{"formula": "RhZr2Y", "sg": "No. 99", "xc": "MS-PBEl", "V/N [Å³/atom]": 22}
{"formula": "MgYGaSn", "sg": "Pmmm", "xc": "LDA", "V/N [Å³/atom]": 21}
{"formula": "CrCo2", "sg": "Immm", "xc": "HSE06", "remark": "doubtful: the cell isn't fully relaxed", "V/N [Å³/atom]": 13}
{"formula": "Ir2ZrSSe5", "sg": "No. 8", "xc": "rVV10", "V/N [Å³/atom]": 22}
{"formula": "ZnCuPdLa", "sg": "No. 160", "xc": "PBEsol", "V/N [Å³/atom]": 19}
{"formula": "Al5NiLa3", "sg": "No. 189", "xc": "HSE06", "V/N [Å³/atom]": 23}
{"formula": "BiBaKI6", "sg": "No. 149", "xc": "WC", "V/N [Å³/atom]": 50}
{"formula": "Al2Y2Se", "sg": "No. 166", "xc": "PET-OMat-S (machine-learned potential)", "V/N [Å³/atom]": 23}
{"formula": "NiAl", "sg": "Imma", "xc": "HISS", "V/N [Å³/atom]": 12, "experimental value": "NiAl (Pm-3m): volume 11.96 Å³/atom (diffraction)"}
{"formula": "HfSe2", "sg": "P63mc", "xc": "LDA", "V/N [Å³/atom]": 24}
{"formula": "AgCuTi4", "sg": "No. 65", "xc": "r²SCAN+rVV10", "V/N [Å³/atom]": 16}
{"formula": "RuB2", "sg": "No. 59", "case": "(100) biaxial strain, ε = +0.5%", "xc": "r2SCAN", "V/N [Å³/atom]": 9, "experimental value": "unstrained RuB2 (Pmmn): volume 8.97 Å³/atom (diffraction)"}
{"formula": "B19 MoIr", "sg": "Pmma", "case": "-1% biaxial strain in the (001) plane", "xc": "r2SCAN", "V/N [Å³/atom]": 15, "experimental value": "unstrained MoIr (Pmma): volume 14.64 Å³/atom (diffraction)"}
{"formula": "NbLaBa2O6", "sg": "No. 148", "xc": "vdW-DF", "V/N [Å³/atom]": 17, "experimental value": "NbLaBa2O6 (C2/m): volume 15.61 Å³/atom (300 K, diffraction)"}
{"formula": "HfZr2TiO8", "sg": "Pm", "case": "+3% biaxial strain in the (001) plane", "xc": "r2SCAN", "V/N [Å³/atom]": 20}
{"formula": "Hf2Y", "sg": "No. 166", "xc": "HISS+SOC", "V/N [Å³/atom]": 26}
{"formula": "InHf2N", "sg": "No. 160", "xc": "LDA", "V/N [Å³/atom]": 16}
{"formula": "Be4NaSb3", "sg": "No. 166", "xc": "MS1", "V/N [Å³/atom]": 20}
{"formula": "Co4MnY", "sg": "No. 216", "xc": "r2SCAN", "V/N [Å³/atom]": 14}
{"formula": "ScAu5", "sg": "P4/mmm", "xc": "vdW-DF", "remark": "doubtful: it relaxed to a cell whose proportions differ from the given one's by over 8%", "V/N [Å³/atom]": 19}
{"formula": "Mo9VTi2", "sg": "No. 71", "xc": "PET-MAD-S 1.6 (machine-learned potential)", "V/N [Å³/atom]": 15}
{"formula": "ScGe2", "sg": "No. 63", "case": "ε_[001] = +1.2%, uniaxial", "xc": "PET-OMAD-S (machine-learned potential)", "V/N [Å³/atom]": 18}
{"formula": "PtV", "sg": "No. 129", "xc": "PET-OMAD-S (machine-learned potential)", "V/N [Å³/atom]": 14, "experimental value": "PtV (P4/mmm): volume 14.08 Å³/atom (diffraction)"}
{"formula": "In2CuAgSe4", "sg": "No. 82", "xc": "r²SCAN+D3(BJ)-ATM+SOC", "V/N [Å³/atom]": 26}
{"formula": "SnMg7", "sg": "No. 225", "xc": "r2SCAN", "V/N [Å³/atom]": 23}
{"formula": "CoBaF6", "sg": "No. 166", "xc": "PBEsol", "remark": "doubtful", "V/N [Å³/atom]": 13}
{"formula": "MgZnO2", "sg": "Pmmn", "xc": "r2SCAN", "V/N [Å³/atom]": 10}
{"formula": "Ga5P3Se3", "sg": "Pmm2", "xc": "MACE-MPA-0 (machine-learned potential)", "V/N [Å³/atom]": 23}
{"formula": "cubic WC", "xc": "LDA", "V/N [Å³/atom]": 10, "experimental value": "WC (P-6m2): volume 10.38 Å³/atom (300 K, diffraction)"}
{"formula": "AuAgY2Ca2Te6", "sg": "No. 38", "xc": "r2SCAN", "V/N [Å³/atom]": 30}
{"formula": "RbSiH2", "sg": "No. 5", "xc": "r²SCAN+SOC", "V/N [Å³/atom]": 24}
{"formula": "Mn3Mo", "sg": "Immm", "xc": "PBEsol", "V/N [Å³/atom]": 12}